Computed values

SrLaAgS₃ (Pnma, no. 62) by r2SCAN shifted to the HSE06 gap -> refractive index at long wavelengths 2.47, electronic permittivity 6.09, refractive index at 589 nm 2.64, birefringence at long wavelengths 0.009, birefringence at 589 nm 0.008, onset of direct absorption at 1 per μm 2.77 eV
CsPu₂Br₆ (C2/m, no. 12) by r2SCAN+rVV10 -> electron density of states mass 8.6 m_e, effective density of conduction states at 300 K 6.3e+20 per cm³, distance to the next conduction band of its spin 0.05 eV, distance to the conduction bottom of the other spin 1.46 eV, hole density of states mass 16 m_e, effective density of valence states at 300 K 1.6e+21 per cm³
beta-MgAgSb by r2SCAN -> shear modulus 17.8 GPa, Young's modulus 48.8 GPa, Poisson ratio 0.37, density 6.33 g/cm³, hydrostatic bulk modulus 61.4 GPa, universal anisotropy index 2.4; vs experiment: MgAgSb (I-4c2): Young's modulus = 55 GPa (polycrystal, nanostructure, indentation)
C₁₁H₁₁NO₆ (P1̄, no. 2) by r2SCAN+rVV10 -> energy above hull 287 meV/atom, cohesive energy 4.94 eV/atom, density 1.59 g/cm³
YFe₄As₂ (P4₂/mnm, no. 136) by r2SCAN -> mean Bader basin volume (Y) 15.0 Å³, mean Bader basin volume (Fe) 12.6 Å³, mean Bader basin volume (As) 20.5 Å³
Sr₄LaAg₅ (P4/mmm, no. 123) by r2SCAN -> theoretical band gap 0.0 eV
1:2 ordered perovskite Ba₃MgNb₂O₉ by r2SCAN -> electrons per atom (filled shells, Ba 5p) 5.9, band centre from the valence band top (filled shells, Ba 5p) -10.30 eV, electrons per atom (filled shells, Nb 4d) 2.6, band centre from the valence band top (filled shells, Nb 4d) -3.25 eV, electrons per atom (filled shells, O 2p) 5.1, band centre from the valence band top (filled shells, O 2p) -1.83 eV
TlNiSO₄ (P2₁/m, no. 11) by r2SCAN+U -> electrons per atom (filled shells, S 3p) 1.2, band centre from the valence band top (filled shells, S 3p) -8.53 eV, electrons per atom (filled shells, O 2p) 4.9, band centre from the valence band top (filled shells, O 2p) -5.29 eV